Simulation summary

* IrAg2CuAl2 (space group P-4m2, No. 115), at 8 GPa: DFT (PBEsol) V/N 16 A^3/atom
* YZrS2 (space group R-3m, No. 166), at 3 GPa: SevenNet-0 (machine-learned potential) (remark: doubtful: it relaxed to a cell whose proportions differ from the given one's by over 8%) V/N 19 A^3/atom
* NaNi4Sb12 (space group Im-3, No. 204): r2SCAN meta-GGA V/N 23 A^3/atom
* HfZrO4 (space group Cmmm, No. 65), -0.8% uniaxial strain along [001]: DFT (PBEsol) V/N 13 A^3/atom
* Ni3Cu3Sn2 (space group Pm, No. 6), -1% uniaxial strain along [001]: MACE-MPA-0 (machine-learned potential) V/N 14 A^3/atom
* YTlOSe (space group Pmm2, No. 25), +1.6% biaxial strain in the (010) plane: DFT (PBEsol) V/N 28 A^3/atom
* Au3In (space group Pmmn), +1.6% uniaxial strain along [100]: DFT (PBEsol) V/N 18 A^3/atom [expt.: unstrained Au3In (Pmmn): volume = 17.98 Å³/atom (diffraction)]
* CsRbZrF6 (space group P3m1, No. 156): DFT (PBEsol) V/N 18 A^3/atom